Simulation summary

sodium niobium selenide NaNbSe2 [P6_3/mmc, hexagonal] by DFT-PBE -> electron effective mass m* 0.51 m_0
barium lead titanium oxide BaPbTi2O6 [I4mm, tetragonal] by DFT-PBEsol -> ΔH_f -2.82 eV per atom
TiSiO4 [C222_1, orthorhombic] by SevenNet-0 (machine-learned potential) (remark: without LO-TO splitting) -> top zone-centre optical mode 1141 cm⁻¹
CaGa2 [P63/mmc], +2% biaxial strain in the (0001) plane, other dimensions held by DFT-PBEsol -> lowest optical-branch frequency at the BZ center (negative for an imaginary mode) 104.6 cm⁻¹
EuRhBC [P41] by PBE+U -> net magnetic moment μ 1.73 μB per atom
barium calcium hafnium oxide BaCaHf2O6 [Amm2, orthorhombic] by SCAN -> calculated band-gap energy 4.30 eV
gallium aluminum phosphide GaAl2P3 [Imm2, orthorhombic] by DFT-PBE -> hole effective mass m_h* harmonically averaged over directions 0.303 m_0
ZrSi4GeN8 [I-4, tetragonal], +0.8% biaxial strain in the (001) plane by MACE-MPA-0 (machine-learned potential) -> strain energy per atom 0.661 meV/atom, average in-plane stress (σ_xx + σ_yy)/2 (tensile > 0) 1.131 GPa
HfSi2CGe2 [Cm, monoclinic] by DFT-PBE (remark: doubtful) -> electronic DOS in a window of about ±0.2 eV centered on the Fermi energy 0.353 states/eV per atom
cadmium bismuth oxide CdBi2O6 [C2/m, monoclinic] by DFT-PBEsol -> volume 14.9 Å3/atom [experiment: CdBi2O6 (P321): volume 13.93 Å³/atom (diffraction)]
intermetallic ZnTiIr2 [Fm-3m, cubic], -1.6% biaxial strain in the (111) plane by PET-OMAD-S (machine-learned potential) (remark: without LO-TO splitting) -> top zone-centre optical mode 265 cm⁻¹
CrW3C2N2 [Fmm2, orthorhombic], +2.4% biaxial strain in the (001) plane by DFT-PBEsol -> electronic DOS in a window of about ±0.2 eV centered on the Fermi energy 0.408 states/eV per atom, average in-plane stress (σ_xx + σ_yy)/2 (tensile > 0) 20.15 GPa
indium sulfide InS [Pnnm, orthorhombic], +1.2% biaxial strain in the (100) plane by DFT-PBE -> hole effective mass m_h* harmonically averaged over directions 0.607 m_0, strain energy per atom 1.244 meV/atom, average in-plane stress (σ_xx + σ_yy)/2 (tensile > 0) 0.632 GPa
HfTaN2 [P-6m2], at 2 GPa by SevenNet-0 (machine-learned potential) -> volume 11.1 Å3/atom
RbAsF6 [R-3, rhombohedral] by PBE+D3 (remark: doubtful: this method may have relaxed the cell to another structure than the given one) -> hole effective mass m_h* harmonically averaged over directions 4.243 m_0
aluminum indium gallium telluride AlIn4GaTe6, 2D slab by DFT-PBE (remark: doubtful) -> EA 3.95 eV